| Formula | Space group | Case | Functional | Remark | Highest optical phonon frequency at Γ [cm-1] | expt. |
|---|---|---|---|---|---|---|
| BaRh3Ga2 | No. 191 | - | SevenNet-0 (machine-learned potential) | without LO-TO splitting | 229 | - |
| MoB3 | No. 12 | - | DFT (PBEsol) | without LO-TO splitting | 854 | - |
| Mg2Zn3S3Te2 | No. 160 | +2% axial strain along [1-100] at fixed cross-section | PET-OMat-S (machine-learned potential) | without LO-TO splitting | 342 | - |
| NbBS | No. 166 | - | rVV10 | without LO-TO splitting | 670 | - |
| Mn2FeAl3 | P4/mmm | +4.5% shear strain between [001] and [110] | DFT (PBEsol) | without LO-TO splitting | 384 | - |
| Mg5S4Te | No. 119 | - | r²SCAN+D3(BJ) | without LO-TO splitting | 395 | - |
| CdWS4 | No. 88 | - | MACE-MPA-0 (machine-learned potential) | without LO-TO splitting | 457 | - |
| WZ AlAs | - | at a pressure of 3 GPa | DFT (PBEsol) | without LO-TO splitting | 374 | AlAs (zinc blende, F-43m) at ambient pressure: highest zone-centre phonon 363 cm⁻¹ (Raman) |
| Tl2SiSe3 | P-1 | -1.6% biaxial strain in the (001) plane | DFT (r2SCAN) | without LO-TO splitting | 456 | - |
| La3ZnIn2 | No. 123 | (001) in-plane biaxial strain of +1.5% | PET-MAD-S 1.6 (machine-learned potential) | without LO-TO splitting | 113 | - |
| Cu3AsS4 | No. 215 | uniaxial [110] strain of +1% | DFT (PBEsol) | without LO-TO splitting | 330 | - |
| Be3Zn2S5 | No. 160 | - | DFT (PBEsol) | without LO-TO splitting | 631 | - |